With GGA-PBEsol, we obtain for a (11-20) slab of RbHoS2 [R-3m] (6.0 Å film) (remark: not the ground state) an average nearest-neighbor distance of 2.780 angstrom, a height difference between the highest and lowest nuclei in the film of 4.582 angstrom and a minimum distance between any two atoms of 2.567 angstrom.
With GGA-PBEsol, we obtain for Ag substituting for Zn in HgZnSe2 [I-42d] (1 in 8) a calculated ε(lowest unoccupied) − ε(highest occupied) of 0.000 eV.
Calculations on a (100) slab of CdSn4Te5 [I4] (9.8 Å film) with GGA-PBEsol yield a γ_surf of 0.30 J/m².
Calculations on Ca3N2 [R-3c] with r²SCAN yield a unit-cell parameter a of 6.160 angstrom and a c-axis length of 16.52 angstrom. Experiment gives it a = 6.199, c = 16.63 Å.
Calculations on InGa3Se4Te2 [Cm] with PET-OMat-S (machine-learned potential) yield a Hill shear modulus of 14.33 GPa, an E_Hill of 34.91 GPa and a Hill-averaged Poisson ratio of 0.218.
With GGA-PBEsol, we obtain for Sr3CaGe2S8 [C2] an E_form of -1.41 eV per atom.
Calculations on Cs2SrSn2Se4 [C2/m] with r²SCAN yield a cell volume per atom of 35.5 Å³/atom.
Calculations on Zr substituting for Hf in BaPbHf2O6 [Amm2] (1 in 6) with HSE yield a calculated largest energy gap near the Fermi level of 5.110 eV and a calculated ε(lowest unoccupied) − ε(highest occupied) of 5.110 eV.
Calculations on a neutral Au vacancy in BaAu2O2 [I4_1/amd] (30-atom cell, from the pure elements) with r2SCAN+D3(BJ)-ATM yield an E_form of 0.96 eV.
With GGA-PBEsol, we obtain for TlHgInBr6 [P312] a Debye temperature Θ_D from the average sound velocity of 100.0 K.
With GGA-PBEsol, we obtain for Cr substituting for Mn in KMnCO3F [P-6c2] (1 in 6) (remark: not the ground state) a total spin magnetic moment of the cell of 29 Bohr magnetons and a largest atomic spin magnetic moment of 4.241 Bohr magnetons.
With GGA-PBEsol, we obtain for a (001) slab of Ta2NbMo8 [C2/m] (13.7 Å film) a N(E) within ~0.2 eV of E_F of 0.758 states/eV per atom.